Simulation summary

| compound | symmetry | system | theory | remark | result | measured |
|---|---|---|---|---|---|---|
| TiN | - | uniaxial [111] strain of -1.2% | GFN1-xTB (tight binding) | - | energy difference ΔE with respect to the unstrained lattice 0.984 meV per atom; uniaxial stress σ (positive in tension) -3.283 GPa | - |
| Ni | - | - | PBEsol | - | elastic constant C12 183.7 GPa; elastic constant C44 154.5 GPa; maximum site-projected spin moment 0.659 Bohr magnetons; Poisson's ratio from the Hill-averaged bulk and shear moduli 0.291; speed of sound (longitudinal, polycrystalline) 6.340 km s⁻¹; polycrystalline transverse sound velocity 3.443 km s⁻¹ | C12 = 153 GPa (fcc, 300 K), C44 = 118.5 GPa (single crystal, magnetically saturated), ordered moment = 0.6 μB (for Ni, reduced to saturation at 0 K), Poisson's ratio = 0.3 (annealed), longitudinal speed of sound = 6.04 km/s (polycrystal, 295 K), transverse speed of sound = 3 km/s (isotropic) |
| tetragonal Li3SbO4 | I4/mmm | +2.4% equibiaxial strain in (001), other strain components zero | vdW-DF-cx | - | energy difference ΔE with respect to the unstrained lattice 9.950 meV per atom; mean in-plane stress σ∥ (positive = tensile) 6.522 GPa | - |
| rhombohedral CuBiO2 | R-3m | - | PBE | - | formation energy from the elements -0.52 eV atom⁻¹ | - |
| rhombohedral AuInCl4 | R-3m | - | r²SCAN | doubtful | density of states within about 0.4 eV of the Fermi energy 0.926 states/eV per atom | - |
| orthorhombic CoNi2Si6 | Immm | (001) in-plane biaxial strain of -0.8% | MACE-MPA-0 (machine-learned potential) | - | energy difference ΔE with respect to the unstrained lattice 1.572 meV per atom; mean in-plane stress σ∥ (positive = tensile) -2.412 GPa | - |
| CuAu-ordered Ga0.5Al0.5N | - | (110) in-plane biaxial strain of +3% | GW (G0W0 from PBE) | - | theoretical smallest direct gap 3.642 eV | - |
| SrZnNF | P4/nmm | - | PBEsol | doubtful | directional harmonic mean hole mass ⟨1/mh*⟩⁻¹ 0.729 m₀ | - |
| orthorhombic Sr2Pb2O3S | Fmm2 | - | PBEsol | - | theoretical band gap 0.49 eV | - |
| TiNiAl2 | I4/mmm | +1.5% uniaxial strain along [001] | PBE | - | density of states within about 0.2 eV of the Fermi energy 1.014 states/eV per atom; average Fermi velocity 2.187 10⁵ m/s; spin polarisation in the vicinity of the Fermi level 13.56 %; maximum site-projected spin moment 0.691 Bohr magnetons; energy difference ΔE with respect to the unstrained lattice -0.031 meV per atom; uniaxial stress σ (positive in tension) 0.019 GPa | - |
| CsW3Cl9 | P-3 | +1.6% biaxial strain in the (0001) plane, other dimensions held | PBEsol | doubtful: the average over energy may be far from the value at the Fermi level itself, and can even change the other way | density of states within about 0.4 eV of the Fermi energy 0.414 states/eV per atom | - |
| tetragonal TaTiN2 | P4/mmm | - | SCAN | - | average Fermi velocity 9.372 10⁵ m/s | - |
| tetragonal Ca2In3As3 | P4mm | uniaxial [110] strain of +0.5% | SevenNet-l3i5 (machine-learned potential) | - | energy difference ΔE with respect to the unstrained lattice 0.026 meV per atom; uniaxial stress σ (positive in tension) 0.061 GPa | - |
| Ge3SiO8 | C2/m | - | LDA | doubtful: it includes the strain energy of another functional's geometry | formation energy from the elements -2.28 eV atom⁻¹ | - |
| Al4TeSe2S | P3m1 | on the lattice of Ga4TeSe2S | PBE+D3(BJ) | - | lowest zone-centre optic mode frequency (negative when imaginary) 28.12 cm^-1 | - |
| monoclinic Pb3Cd2Se5 | C2/m | (001) in-plane biaxial strain of +2% | PBEsol | - | energy difference ΔE with respect to the unstrained lattice 6.397 meV per atom; mean in-plane stress σ∥ (positive = tensile) 2.015 GPa | - |